Simulation summary

In the lab, In0.25Ga0.75N (alloy, wurtzite, P63mc) shows a band gap of 2.71 eV (film, spectroscopic ellipsometry). When monoclinic ordered In$_{0.25}$Ga$_{0.75}$N (space group Pm, #6) is calculated with PBE0@PBE, the computed energy band gap is 2.60 eV.
We ran PBE+D3(BJ) on tetragonal K$_{2}$SrH$_{2}$Br$_{2}$ (space group P4/mmm, #123) (on the lattice of K2CaH2Br2) and found that its conduction-band effective mass is 0.73 mₑ.
When rhombohedral InGaO$_{3}$ (space group R32, #155) (on the lattice of InAlO3) is calculated with PBEsol, the mean NN distance is 1.989 angstrom and the mean distance between the gallium site and the 6 closest atoms is 1.986 angstrom.
When cubic ordered Cd$_{0.25}$Zn$_{0.75}$S (space group P-43m, #215) is calculated with SevenNet-0 (machine-learned potential), the Hill-averaged shear modulus G$_{H}$ is 26.10 GPa, the Hill-averaged Young's modulus is 69.24 GPa, the single-crystal elastic constant C11 is 88.22 GPa, the single-crystal elastic constant C12 is 55.48 GPa and the single-crystal elastic constant C44 is 35.69 GPa.
When Si5C3 (space group Pm) (+2% uniaxial strain along [100]) is calculated with rev-vdW-DF2, the mean atomic volume is 13.0 Å³/atom.
When rhombohedral ordered Sc$_{0.6}$Ga$_{0.4}$N (space group R-3m, #166) (on the lattice of Sc3In2N5) is calculated with PBEsol, the mean NN distance is 2.263 angstrom and the mean distance between the gallium site and the 6 closest atoms is 2.245 angstrom.
When trigonal ordered Ge$_{0.625}$Si$_{0.375}$ (space group P3m1, #156) is calculated with PBEsol, the mean atomic volume is 21.8 Å³/atom.
We ran AM05 on monoclinic TlPbI$_{2}$Br (space group P2$_{1}$/m, #11) and found that its conduction-band effective mass is 0.31 mₑ.
When Ba2NiCl4I2 (space group I4/mmm) is calculated with PBEsol, the ρ$_{calc}$ is 3.944 g cm⁻³, the mean NN distance is 2.573 angstrom, the unit-cell parameter a is 7.736 angstrom, the lattice parameter c is 10.26 angstrom and the mean distance between the nickel site and the 4 closest atoms is 2.297 angstrom.
We ran PBEsol on rhombohedral ordered Sn$_{0.2}$Si$_{0.3}$Ge$_{0.5}$ (space group R3m, #160) (-0.75% uniaxial strain along [0001]) and found that its computed energy band gap is 0.00 eV.
Experimentally, InTe (P63/mmc) has a band gap of 1.8 eV (film, 2 layers, scanning tunnelling spectroscopy). When InTe (space group P63/mmc) (-3.6% biaxial strain in the (0001) plane, other dimensions held) is calculated with HSE06@PBE, the computed energy band gap is 0.75 eV.
We ran PBEsol on cubic AlSb (space group F-43m, #216) (+1.5% biaxial strain in the (001) plane) and found that its ΔE vs. the undeformed cell is 3.286 meV per atom and its mean biaxial stress (tension positive) is 1.156 GPa.
We ran RPBE on tetragonal ZrNbN$_{2}$ (space group P4/mmm, #123) and found that its density of states N(E) averaged over approximately E$_{F}$ ± 0.2 eV is 0.469 states/eV per atom and its average electron speed at the Fermi level is 7.859 10⁵ m/s.
When trigonal TiCoNiSi$_{6}$ (space group P3m1, #156) (-1% uniaxial strain along [1-100]) is calculated with PBEsol, the average transverse strain is 0.341 %.
Experiment gives GaP (P63mc) a band gap of 2.19 eV (nanostructure, film, 10 K, photoluminescence excitation). We ran HSE06@PBE on wurtzite GaP (-2% biaxial strain in the (10-10) plane) and found that its computed E$_{g}$^dir is 1.935 eV.
We ran PBEsol+U on rhombohedral CrF$_{3}$ (space group R-3c, #167) (no spin) (remark: doubtful: it includes the strain energy of another functional's geometry) and found that its ΔE vs. ferromagnetic start is 3256 meV per Cr atom.
When 2H-Si$_{0.5}$Ge$_{0.5}$ is calculated with PBE, the Hill-averaged shear modulus G$_{H}$ is 55.76 GPa, the Hill-averaged Young's modulus is 133.6 GPa, the ΔE relative to Pmma is 18.92 meV per atom, the VRH Poisson's ratio is 0.198 and the empirically estimated Vickers hardness is 8.420 GPa.
We ran PBEsol on monoclinic LiAg$_{7}$O$_{4}$ (space group C2/m, #12) (+3% biaxial strain in the (100) plane, other dimensions held) and found that its mean biaxial stress (tension positive) is 4.506 GPa.
Measurements on SiC (cubic, F-43m) find a smallest direct gap of 6.0 eV (300 K). When wurtzite SiC (started as wurtzite) is calculated with PBE, the computed E$_{g}$^dir is 3.942 eV.
We ran PBE on hcp Li (remark: doubtful) and found that its frequency of the lowest Γ-point optical mode (negative values denote imaginary frequencies) is 125.9 cm-1.
When orthorhombic PdFe$_{2}$ (space group Immm, #71) is calculated with PET-OMat-S (machine-learned potential) (remark: doubtful: it relaxed to a cell whose proportions differ from the given one's by over 8%), the mean atomic volume is 13.3 Å³/atom.
When cubic La$_{2}$TiVS$_{6}$ (space group Fm-3m, #225) is calculated with PBEsol, the ρ$_{calc}$ is 4.814 g cm⁻³, the mean NN distance is 2.485 angstrom, the unit-cell parameter a is 9.225 angstrom and the mean distance between the vanadium site and the 6 closest atoms is 2.285 angstrom.
We ran WC on cubic SrMg (space group Pm-3m, #221) (at 4 GPa) and found that its density of states N(E) averaged over approximately E$_{F}$ ± 0.2 eV is 0.774 states/eV per atom and its average electron speed at the Fermi level is 4.765 10⁵ m/s.
When WC-type ZrS is calculated with r2SCAN (remark: doubtful), the density of states N(E) averaged over approximately E$_{F}$ ± 0.2 eV is 0.083 states/eV per atom.
We ran r2SCAN on trigonal ordered Ga$_{0.625}$Al$_{0.375}$N (space group P3m1, #156) and found that its mean atomic volume is 11.0 Å³/atom.
When monoclinic NiWO$_{4}$ (space group P2/c, #13) (+1.5% biaxial strain in the (001) plane, other dimensions held) is calculated with PW91, the conduction-band effective mass is 1.03 mₑ.
Measurements on unstrained LiH (Fm-3m) find a highest zone-centre phonon of 592.4 cm⁻¹. When NaCl-type LiH (+2% uniaxial strain along [111], other dimensions held) is calculated with PBE (remark: without LO-TO splitting), the highest phonon wavenumber at q = 0 (without LO–TO splitting) is 570 cm-1.
We ran PBEsol on hexagonal RbLi4La (space group P6/mmm) (-3% uniaxial strain parallel to [0001]) (remark: doubtful) and found that its frequency of the lowest Γ-point optical mode (negative values denote imaginary frequencies) is 42.53 cm-1.
We ran PET-OMAD-S+D3(BJ) (machine-learned potential) on ScInN2 (space group R-3m) (+3% biaxial strain in the (10-10) plane) and found that its ΔE vs. the undeformed cell is 23.18 meV per atom and its mean biaxial stress (tension positive) is 10.12 GPa.
We ran PBE on orthorhombic MoAg (space group Cmmm, #65) (-2.4% uniaxial strain along [100]) and found that its mean atomic volume is 16.6 Å³/atom.
We ran AM05 on SnSiO4 (space group P21) (+2.4% uniaxial strain along [100]) and found that its conduction-band effective mass is 0.57 mₑ.
We ran WC on trigonal ScInGa$_{2}$O$_{6}$ (space group P-3m1, #164) and found that its hole eff. mass (directional harmonic avg.) is 2.107 mₑ.